DFT results

When Sc₃Ga₂AlN₆ [C2/m] is calculated with PET-MAD-S 1.6 (machine-learned potential), the formation energy is -1.38 eV/atom.
We ran MACE-MPA-0 (machine-learned potential) on Ni₃Cu₃Sn₂ [Pmm2] and found that its formation energy is -0.09 eV/atom.
We ran DFT (r2SCAN) on Ti₂Te₃ [P-31c] (remark: doubtful: it includes the strain energy of another functional's geometry) and found that its formation energy is -0.83 eV/atom.
We ran PET-MAD-S 1.6 (machine-learned potential) on MgHgSe₂ [P3m1] and found that its formation energy is -0.85 eV/atom.
Experiment gives WO2 (P21/c) a formation enthalpy of -589.5 kJ/mol, or -2.037 eV/atom (298.15 K). We ran DFT-PBE on rutile WO2 [P42/mnm] and found that its formation energy is -1.85 eV/atom.
When LuSbN₂F₂ [P-4m2] is calculated with PET-MAD-S 1.6 (machine-learned potential), the formation energy is -1.73 eV/atom.
When MgSnS₂ [P4/mmm] is calculated with DFT-PBEsol, the formation energy is -0.87 eV/atom.
When Ni₂GeSi [Pmc2₁] is calculated with DFT-PBE, the formation energy is -0.38 eV/atom.
Experiment gives KCdCl3 (Pnma) a formation enthalpy of -844.7 kJ/mol (298 K, quoted from Glushko's handbook). We ran optB88-vdW on KCdCl3 [Pm-3m] and found that its formation energy is -1.70 eV/atom.
We ran DFT-PBE on Au₂AgSn [P-6m2] and found that its formation energy is 0.04 eV/atom.
We ran DFT (LDA) on BaZrAl8 [C2/m] (remark: doubtful: it includes the strain energy of another functional's geometry) and found that its formation energy is -0.15 eV/atom.
We ran PBE+D3 on carbon dioxide [Ima2] (remark: doubtful: it includes the strain energy of another functional's geometry) and found that its formation energy is -0.85 eV/atom.
When SnZrGe₂O₈ [Pmm2] is calculated with MACE-MPA-0 (machine-learned potential) (remark: doubtful: it includes the strain energy of another functional's geometry), the formation energy is -1.98 eV/atom.
When InLaNb₂O₇ [I-4m2] is calculated with DFT (r2SCAN), the formation energy is -2.84 eV/atom.
We ran PET-MAD-S 1.6+D3(BJ) (machine-learned potential) on PbZnGeSe₄ [I-4] and found that its formation energy is -0.43 eV/atom.
When BiSCl (Pnma) is measured, the formation enthalpy is -208 kJ/mol, or -0.717 eV per atom (give or take 0.023, at 298 K, from decomposition pressures). When demicheleite-(Cl) (bismuth thiochloride) is calculated with MACE-MPA-0+D3(BJ) (machine-learned potential) (remark: doubtful: it relaxed to a cell whose proportions differ from the given one's by over 8%), the formation energy is -0.85 eV/atom.